Calculated properties

| compound | symmetry | system | experimental value | method | result |
|---|---|---|---|---|---|
| Cs2CuInBr6 | Fm-3m | - | - | r²SCAN | ΔH$_{f}$ -1.3 eV/atom |
| vaterite-type YBO$_{3}$ | C2/c | - | - | HSE | net spin moment 0.0 μB per atom |
| TaSi2 | Cmcm | - | TaSi2 (P6222): formation enthalpy -28 kcal/mol (approximate value) | r2SCAN+rVV10 | ΔH$_{f}$ -0.3 eV/atom |
| Lu$_{3}$O$_{3}$(BO$_{3}$) | Cmc2$_{1}$ | - | - | GGA-PBE | average volume per atom 12 Å³/atom |
| La$_{8}$Ru$_{3}$I$_{4}$ | R-3m | - | - | GGA-PBEsol | mass density 6.69 g/cm3; density of states at the Fermi energy 0.55 per eV per atom |
| CaSm4Ni2B6 | R-3m | - | - | r²SCAN | shear modulus of elasticity 61.1 GPa; Young's modulus 146 GPa |
| ZnFeCrO$_{4}$ spinel | Imma | - | - | r²SCAN | net spin moment 0.3 μB per atom |
| Mn$_{2}$Ni$_{4}$Al$_{2}$H | P4mm | - | - | r²SCAN | average volume per atom 11 Å³/atom |
| AuCl | Cmme | - | - | HSE | theoretical band gap 2.7 eV |
| EuScAl$_{2}$O$_{6}$ | Pmc2$_{1}$ | - | - | r²SCAN | net spin moment 0.6 μB per atom |
| Co$_{8}$Ni$_{3}$Cu$_{3}$ | P4/mmm | double counting: fixed, kelvin: 300 | - | PBEsol+DMFT at 300 K with a fixed double counting | magnetic-ion PDOS normalized to the total DOS at the poorer DMFT gap edge (0 when the gap is absent or determined by a wide band) 0.0 % |
| MnPd2F6 | P42/mnm | - | - | r²SCAN | mass density 5.18 g/cm3; formation energy with respect to competing phases 55 meV per atom; cohesive energy E$_{c}$ 3.77 eV/atom |
| PdBr$_{4}$ | P2/c | - | - | HSE | theoretical band gap 1.0 eV |
| K$_{2}$SiAs$_{2}$ | Ibam | - | - | GGA-PBE | theoretical minimum direct band gap 1.33 eV |
| NaGdTiO$_{4}$ | P4/nmm | - | - | r²SCAN | average volume per atom 13 Å³/atom |
| CoSi2 | Cmce | - | CoSi2 (Fm-3m): formation enthalpy -24.6 kcal/mol (298 K) | r²SCAN | ΔH$_{f}$ -0.3 eV/atom |
| NaCl-type CuI | - | - | CuI (F-43m): cohesive energy 2.65 eV per atom; CuI (marshite, F-43m): density 5.62 g/cm³ (298 K) | r2SCAN+rVV10 | mass density 6.95 g/cm3; formation energy with respect to competing phases 221 meV per atom; cohesive energy E$_{c}$ 2.77 eV/atom; density of states at the Fermi energy 0.16 per eV per atom |
| Ag$_{3}$AuO$_{2}$ | R-3m | - | - | r2SCAN+rVV10 | net spin moment 0.0 μB per atom |
| Th4Ni3Ir | P21/m | no spin | - | r²SCAN | ΔH$_{f}$ -0.6 eV/atom |
| CuCoF$_{6}$ | C2/m | - | - | r2SCAN+U | ΔH$_{f}$ -1.9 eV/atom |
| HfZrN$_{3}$ | C2/m | - | - | HSE | theoretical band gap 2.5 eV |
| CsGaI$_{3}$ | Pm-3m | - | - | r2SCAN+rVV10 | average volume per atom 39 Å³/atom |
| Hg$_{2}$WSe$_{2}$ | R3m | - | - | HSEsol | ΔH$_{f}$ -0.4 eV/atom |
| ScV$_{2}$H$_{7}$ | I4$_{1}$md | - | - | r²SCAN | average volume per atom 7 Å³/atom |
| CaGd$_{2}$BeO$_{5}$ | I4/mcm | - | - | GGA-PBE | mass density 6.84 g/cm3; formation energy with respect to competing phases 83 meV per atom; cohesive energy E$_{c}$ 6.28 eV/atom |
| MgCoO$_{2}$ | Pna2$_{1}$ | - | - | r2SCAN+U | net spin moment 0.0 μB per atom |
| Nb$_{4}$Ru$_{2}$C | P4/mmm | - | - | r2SCAN+rVV10 | mass density 9.26 g/cm3; cohesive energy E$_{c}$ 7.21 eV/atom; density of states at the Fermi energy 0.62 per eV per atom |
| LuAgOSe | R-3m | - | - | r2SCAN+rVV10 | mass density 8.87 g/cm3; formation energy with respect to competing phases 113 meV per atom; cohesive energy E$_{c}$ 5.39 eV/atom |
| La$_{2}$O$_{2}$(SO$_{4}$) | C2/c | - | density 5.58 g/cm³ (X-ray density) | r²SCAN | mass density 5.44 g/cm3; formation energy with respect to competing phases -121 meV per atom; cohesive energy E$_{c}$ 6.05 eV/atom |
| ScFe2Co | R-3m | - | - | r²SCAN | ΔH$_{f}$ -0.2 eV/atom |
| Sr2Cu(OH)6 | No. 14 | - | volume 9.61 Å³/atom (296 K, diffraction) | r²SCAN | average volume per atom 9 Å³/atom |
| Ba$_{3}$WO$_{6}$ | C2/m | - | - | PBE0 | average volume per atom 17 Å³/atom |